First-principles data

Na3Sr2Th3F18 (I-43m) by r2SCAN => volume 14.6 Å³/atom
PbV2O7 (R-3c) by r2SCAN+U => formation energy -1.93 eV/atom
CoSc2O4 (Fd-3m), gap: HSE06, wavelength: 589, thickness: 500 by r2SCAN+U with independent particles and HSE06's gap, at 589 nm => refractive index at 589 nm, if that lies below the direct gap 2.01, birefringence at 589 nm, if that lies below the direct gap 0.001
Mo6NiZn3N2 (R32) by r2SCAN => magnetic moment 0.00 μB/atom
OsPd11Au4Sn16 (P-3m1) by r2SCAN => volume 20.6 Å³/atom
PtTi7O16 (P-42m) by r2SCAN => magnetic moment 0.00 μB/atom
2H-BaNiO3 by r2SCAN+rVV10 => magnetic moment 0.00 μB/atom
Au4Zn (C2/m) by r2SCAN => formation energy -0.10 eV/atom
Fe4Sb2O9 (Pbam), (0 1 0) facet by r2SCAN => surface energy 0.65 J/m2
Cs2Li2Ge4Ta2O15 (R32) by r2SCAN => mean surface energy of the equilibrium shape 0.25 J/m², share of the equilibrium shape on its main form of face 73 %, flatness of the equilibrium shape 5.03, elongation of the equilibrium shape 1, formation energy of a 5 nm particle -2.217 eV per atom
WO3 (P31m) by HSE06 => volume 15.1 Å³/atom [experiment: WO3 (P21/c): volume = 13.24 Å³/atom (diffraction)]
Li4Pt7As6 (Im-3m), (211) surface by r2SCAN => adsorption energy of whole CH4 in r2SCAN -0.21 eV
KZr2O2N (P6_3/mmc) by r2SCAN => bulk modulus 131 GPa
V3B4 (Immm) by r2SCAN => formation energy -0.88 eV/atom [experiment: formation enthalpy = -486.6 kJ/mol (298 K)]
Hf4Ti2TlPbB10 (Pmn2_1) by r2SCAN => elongation of the equilibrium shape 1.04, flatness of the equilibrium shape 5.12, share of the equilibrium shape on its main form of face 72 %, mean surface energy of the equilibrium shape 1.06 J/m², formation energy of a 5 nm particle -0.727 eV per atom, sphericity of the equilibrium shape 0.61
Cs3BiO3 (P2_13) by HSE06 => computed band gap 4.17 eV
Lu3RuC (P4/mmm), helium interstitial defect (He(i)) by r2SCAN => change of the cell's net moment with one He atom added 0.00 μB
BaSrBeO3 (P2_1/c) by r2SCAN => computed band gap 3.83 eV
WO2 (I4/m) by r2SCAN => shear modulus 66 GPa, Young's modulus 174 GPa
Ni6CdZnB4 (P6_422) by r2SCAN => magnetic moment 0.00 μB/atom
MnPt4 (C2/m) by r2SCAN => formation energy -0.40 eV/atom
ZnS (Cmcm) by HSE06 => computed band gap 3.33 eV [experiment: ZnS (β (cubic)): band gap = 3.6 eV (direct)]
BaZrO2Te (P4mm) by r2SCAN => volume 23.2 Å³/atom
CaTe (P6_3/mmc) by rev-vdW-DF2 => magnetic moment 0.00 μB/atom